{"compound": "beta-silicon nitride", "system": "neutral silicon vacancy, supercell of 28 atoms", "expt.": "undoped Si3N4 (amorphous): band gap = 5.0 eV (298 K)", "method": "HSE03", "calculated widest gap near the Fermi level [eV]": 4.204, "calculated gap between filled and empty levels [eV]": 0.000, "net spin moment of the cell [μB]": 2.001, "largest spin moment on one atom [μB]": 0.772}
{"compound": "Al2O3 (alumina)", "space_group": "R3m", "system": "neutral oxygen vacancy (site 3 of 3), supercell of 35 atoms", "expt.": "undoped Al2O3 (α, R-3c): band gap = 8.8 eV (300 K)", "method": "PBEsol", "calculated widest gap near the Fermi level [eV]": 3.105, "calculated gap between filled and empty levels [eV]": 3.105}
{"compound": "GaN (gallium nitride)", "system": "manganese replacing gallium, biaxial ε∥ = +4.5% on (0001), doping level 1/18", "expt.": "undoped GaN (P63mc): band gap = 3.4 eV (bulk)", "method": "PBE", "calculated widest gap near the Fermi level [eV]": 0.540, "calculated gap between filled and empty levels [eV]": 0.209}
{"compound": "chalcopyrite silver gallium telluride", "expt.": "band gap = 1.15 eV", "method": "PBE0", "calculated widest gap near the Fermi level [eV]": 1.927, "calculated gap between filled and empty levels [eV]": 1.927}
{"compound": "ordered Hf0.5Zr0.5GeO4", "space_group": "I-4", "system": "neutral oxygen vacancy (site 2 of 2), supercell of 24 atoms", "method": "HSE06@PBE", "calculated widest gap near the Fermi level [eV]": 4.065, "calculated gap between filled and empty levels [eV]": 4.065}
{"compound": "ordered Na0.5Li0.5YO2", "space_group": "P21", "system": "neutral antisite sodium on the yttrium sublattice (site 2 of 2), supercell of 32 atoms", "method": "PBEsol", "calculated widest gap near the Fermi level [eV]": 4.282, "calculated gap between filled and empty levels [eV]": 0.000}
{"compound": "CdZnSSe", "space_group": "P3m1", "system": "neutral Cd interstitial, under +1% of biaxial strain in the (0001) plane (on the ordered crystal's own axes), 36-atom cell", "expt.": "Cd0.5Zn0.5S0.5Se0.5 (wurtzite, P63mc): band gap = 2.43 eV (film, 300 K, optical transmission)", "method": "HSE06@PBE", "calculated widest gap near the Fermi level [eV]": 1.095}
{"compound": "K2MgH4", "space_group": "I4/mmm", "system": "+3.6% biaxial strain in the (001) plane", "method": "HSE06", "calculated widest gap near the Fermi level [eV]": 4.453, "calculated gap between filled and empty levels [eV]": 4.453}
{"compound": "In4AlP5", "space_group": "Cm", "system": "neutral P vacancy (site 1 of 5), 30-atom cell", "expt.": "Al0.2In0.8P (P63mc): band gap = 1.8 eV (nanostructure, 300 K, broad cathodoluminescence peak assigned to the shell)", "method": "HSE06", "calculated widest gap near the Fermi level [eV]": 0.450, "calculated gap between filled and empty levels [eV]": 0.000}
{"compound": "MgSiO3", "space_group": "C2/m", "system": "Al substituting for Si, 16.7% Al", "expt.": "undoped MgSiO3 (enstatite, Pbca): band gap = 8.8 eV (300 K, normal-incidence specular reflectance)", "method": "PBE", "calculated widest gap near the Fermi level [eV]": 4.456, "calculated gap between filled and empty levels [eV]": 0.000}
{"compound": "LaAlO3 (lanthanum aluminate)", "space_group": "Imma", "expt.": "LaAlO3 (R-3c): band gap = 5.6 eV (single crystal, optical measurement)", "method": "PBE0+D3(BJ)", "calculated widest gap near the Fermi level [eV]": 6.000, "calculated gap between filled and empty levels [eV]": 6.000}
{"compound": "tetragonal thallium indium diselenide", "system": "neutral antisite thallium on the indium sublattice, supercell of 32 atoms", "expt.": "undoped TlInSe2 (I4/mcm): band gap = 1.18 eV (300 K, optical absorption edge)", "method": "PBEsol", "calculated widest gap near the Fermi level [eV]": 0.301, "calculated gap between filled and empty levels [eV]": 0.301}